Computed values

DFT (PBE) run on PdCu2In3 [R3m, rhombohedral], pressurized to 4 GPa finished: lattice constant a = 4.307 Å, c = 21.32 Å, volumetric mass density = 8.408 g/cm³, mean nearest-neighbour distance = 2.593 Å, average of the 8 shortest interatomic distances from the Cu site = 2.649 Å
DFT (PBE) run on rock-salt HfC finished: lattice constant a = 4.653 Å, volumetric mass density = 12.56 g/cm³, mean nearest-neighbour distance = 2.327 Å; vs observed: a = 4.64 Å (powder, X-ray diffraction), density = 12.7 g/cm³ (ceramic, 298 K)
DFT (PBE) run on ZrWMo2N4 [P-3m1, trigonal], +1.2% (0001) biaxial strain finished: lattice constant a = 2.941 Å, c = 11.53 Å, volumetric mass density = 10.05 g/cm³, mean nearest-neighbour distance = 2.197 Å, shortest Mo–neighbor distance in the first coordination shell = 2.174 Å, longest Mo bond length in the first coordination shell = 2.236 Å
DFT (PBE) run on Dy3Co6Sn5 [Immm, orthorhombic] finished: lattice constant a = 4.301 Å, lattice parameter b = 9.688 Å, c = 12.36 Å; vs observed: a = 4.303 Å (polycrystal, X-ray diffraction, on the paper's own axes)
rev-vdW-DF2 run on GeSnO2 [P4mm, tetragonal] finished: lattice constant a = 3.724 Å, c = 4.618 Å, volumetric mass density = 5.791 g/cm³, mean nearest-neighbour distance = 2.136 Å
DFT (PBEsol) run on NbAs [I41md] finished: lattice constant a = 3.438 Å, c = 11.59 Å, volumetric mass density = 8.133 g/cm³, mean nearest-neighbour distance = 2.602 Å, shortest Nb–neighbor distance in the first coordination shell = 2.602 Å, longest Nb bond length in the first coordination shell = 2.608 Å; vs observed: a = 3.452, c = 11.673 Å (tetragonal NbAs-type, 300 K, powder XRD), density = 7.93 g/cm³ (tetragonal)
DFT (PBEsol) run on TaMoIr3Co3 [Amm2, orthorhombic], -1.5% (010) biaxial strain finished: lattice constant a = 4.197 Å, lattice parameter b = 5.434 Å, c = 9.015 Å, volumetric mass density = 16.64 g/cm³, mean nearest-neighbour distance = 2.536 Å, shortest Co–neighbor distance in the first coordination shell = 2.493 Å
DFT (r2SCAN) run on 10H-SiC [P3m1, trigonal], pressurized to 15 GPa finished: lattice constant a = 3.018 Å, c = 24.68 Å, volumetric mass density = 3.420 g/cm³, mean nearest-neighbour distance = 1.848 Å, shortest Si–neighbor distance in the first coordination shell = 1.847 Å, longest Si bond length in the first coordination shell = 1.856 Å; vs observed: SiC (10H, P3m1) at ambient pressure: a = 3.08, c = 25.18 Å; SiC (2H wurtzite, P63mc) at ambient pressure: density = 3.2 g/cm³ (single crystal, X-ray density, X-ray diffraction)
DFT (PBEsol) run on Ni2Ge [P63/mmc, hexagonal] finished: lattice constant a = 3.974 Å, c = 5.013 Å, volumetric mass density = 9.202 g/cm³, mean nearest-neighbour distance = 2.365 Å, shortest Ge–neighbor distance in the first coordination shell = 2.295 Å, longest Ge bond length in the first coordination shell = 2.615 Å; vs observed: a = 3.934, c = 5.056 Å (B8_1)
PBE+U run on Li2MnC2O6 [P21/c] finished: lattice constant a = 5.232 Å, lattice parameter b = 7.631 Å, c = 8.159 Å, conventional unit cell angle β = 112.3 degrees
DFT (PBEsol) run on wakefieldite (YVO4), +3% uniaxial deformation along [110] finished: lattice constant a = 7.137 Å, c = 6.233 Å, volumetric mass density = 4.271 g/cm³, mean nearest-neighbour distance = 1.809 Å, shortest V–neighbor distance in the first coordination shell = 1.711 Å, longest V bond length in the first coordination shell = 1.711 Å; vs observed: unstrained YVO4 (I41/amd): a = 7.118, c = 6.289 Å (diffraction), density = 4.22 g/cm³ (298 K)
DFT (r2SCAN) run on Hf2ZrGeO8 [P2/m] finished: lattice constant a = 4.718 Å, lattice parameter b = 3.158 Å, c = 9.477 Å, volumetric mass density = 7.632 g/cm³, mean nearest-neighbour distance = 1.999 Å, conventional unit cell angle β = 90.88 degrees
PBE+U run on Mg7EuRu4Fe [Imm2, orthorhombic] finished: lattice constant a = 5.264 Å, lattice parameter b = 9.443 Å, c = 9.612 Å
PBE+D3(BJ) run on W2Sn2S3Se5 [P3m1, trigonal], pressurized to 8 GPa finished: lattice constant a = 3.332 Å, c = 23.44 Å, volumetric mass density = 8.075 g/cm³, mean nearest-neighbour distance = 2.555 Å, shortest W–neighbor distance in the first coordination shell = 2.436 Å, longest W bond length in the first coordination shell = 2.533 Å
DFT (r2SCAN) run on YScAlN3 [Cm, monoclinic], +2% uniaxial deformation along [010] finished: lattice constant a = 16.51 Å, lattice parameter b = 3.249 Å, c = 5.486 Å, volumetric mass density = 4.852 g/cm³, mean nearest-neighbour distance = 2.186 Å, shortest Al–neighbor distance in the first coordination shell = 2.065 Å
DFT (PBEsol) run on Cd2STe [R3m], at 1.5 GPa finished: lattice constant a = 4.313 Å, c = 42.47 Å, volumetric mass density = 5.598 g/cm³, mean nearest-neighbour distance = 2.602 Å, shortest Te–neighbor distance in the first coordination shell = 2.737 Å, longest Te bond length in the first coordination shell = 2.790 Å
DFT (PBEsol) run on TaNbCo6 [P4/mmm], +1.5% uniaxial strain along [001] finished: lattice constant a = 3.568 Å, c = 7.277 Å, volumetric mass density = 11.24 g/cm³, mean nearest-neighbour distance = 2.523 Å, shortest Nb–neighbor distance in the first coordination shell = 2.523 Å, longest Nb bond length in the first coordination shell = 2.547 Å
DFT (PBE) run on SnCuO2, 2D sheet finished: lattice constant a = 3.840 Å, mean nearest-neighbour distance = 2.029 Å, separation of the outermost nuclei along the surface normal = 1.545 Å
DFT (PBEsol) run on tetragonal ZrOS finished: lattice constant a = 3.569 Å, c = 6.329 Å, volumetric mass density = 5.737 g/cm³, mean nearest-neighbour distance = 2.357 Å; vs observed: ZrOS (cubic, P213): density = 4.87 g/cm³
DFT (PBE) run on ScAlO3 [R3c, rhombohedral] finished: lattice constant a = 5.111 Å, c = 13.32 Å, volumetric mass density = 3.963 g/cm³, mean nearest-neighbour distance = 1.928 Å, shortest Sc–neighbor distance in the first coordination shell = 2.076 Å, longest Sc bond length in the first coordination shell = 2.209 Å; vs observed: ScAlO3 (perovskite, Pnma): density = 4.28 g/cm³
DFT (PBE) run on Mg2GeSnN4 [Pc, monoclinic] finished: lattice constant a = 5.385 Å, lattice parameter b = 6.824 Å, c = 5.745 Å, volumetric mass density = 4.656 g/cm³, mean nearest-neighbour distance = 1.984 Å, conventional unit cell angle β = 90.02 degrees
DFT (PBE) run on Al2AsP [P-4m2, tetragonal] finished: lattice constant a = 3.971 Å, c = 5.615 Å, volumetric mass density = 2.998 g/cm³, mean nearest-neighbour distance = 2.418 Å
DFT (PBEsol) run on antifluorite Be2Si finished: lattice constant a = 5.257 Å, volumetric mass density = 2.108 g/cm³, mean nearest-neighbour distance = 2.276 Å, shortest Si–neighbor distance in the first coordination shell = 2.276 Å, longest Si bond length in the first coordination shell = 2.276 Å
DFT (PBEsol) run on TaFe2 [Fd-3m, cubic] finished: lattice constant a = 6.702 Å, volumetric mass density = 12.91 g/cm³, mean nearest-neighbour distance = 2.506 Å
DFT (PBE) run on TbFe4Sb12 [Im-3] finished: lattice constant a = 9.167 Å
DFT (PBE) run on In2PN [P-4m2, tetragonal], pressurized to 2 GPa finished: lattice constant a = 3.866 Å, c = 5.447 Å, volumetric mass density = 5.601 g/cm³, mean nearest-neighbour distance = 2.307 Å, average of the 4 shortest interatomic distances from the In site = 2.372 Å
r²SCAN+D3(BJ) run on WMoS2Se2 [Pm, monoclinic] finished: lattice constant a = 5.608 Å, lattice parameter b = 3.237 Å, c = 6.600 Å, volumetric mass density = 7.253 g/cm³, mean nearest-neighbour distance = 2.444 Å, conventional unit cell angle β = 106.4 degrees
DFT (PBEsol) run on CdZnSSe [P3m1] finished: lattice constant a = 4.047 Å, c = 6.649 Å, volumetric mass density = 5.085 g/cm³, mean nearest-neighbour distance = 2.402 Å
r²SCAN+D3(BJ) run on MoSTe [R3m, rhombohedral], +1% uniaxial deformation along [1-100] finished: lattice constant a = 3.373 Å, c = 19.47 Å, volumetric mass density = 6.676 g/cm³, mean nearest-neighbour distance = 2.519 Å, shortest Te–neighbor distance in the first coordination shell = 2.707 Å, longest Te bond length in the first coordination shell = 2.715 Å
DFT (PBEsol) run on yavapaiite-type BaGeP2O8, -3% uniaxial deformation along [100] finished: lattice constant a = 7.752 Å, lattice parameter b = 5.134 Å, c = 7.744 Å, volumetric mass density = 4.330 g/cm³, mean nearest-neighbour distance = 1.663 Å, shortest P–neighbor distance in the first coordination shell = 1.521 Å
DFT (PBEsol) run on NiAs-type NiS, +2% uniaxial deformation along [1-100] finished: lattice constant a = 3.446 Å, c = 5.063 Å, volumetric mass density = 5.888 g/cm³, mean nearest-neighbour distance = 2.331 Å, shortest S–neighbor distance in the first coordination shell = 2.331 Å, longest S bond length in the first coordination shell = 2.371 Å; vs observed: unstrained NiS (NiAs type, P63/mmc): density = 5.5 g/cm³; unstrained NiS (hexagonal, P63/mmc): a = 9.616 Å
DFT-LDA run on Cs2FeGaS4 [C2, monoclinic], +3% (001) biaxial strain finished: lattice constant a = 7.400 Å, lattice parameter b = 12.10 Å, c = 5.568 Å, volumetric mass density = 3.759 g/cm³, mean nearest-neighbour distance = 2.556 Å, shortest S–neighbor distance in the first coordination shell = 2.233 Å